Computed values

Within r2SCAN, LiP$_4$ (space group C2/m) is found to have a mean atomic volume of 19.2 Å3/atom.
In2Te5(I) (space group Cc) was studied in r2SCAN+rVV10, where its mean atomic volume equals 35.1 Å3/atom. Experiment gives In2Te5 (C2/c) a volume of 35.19 Å³/atom (diffraction).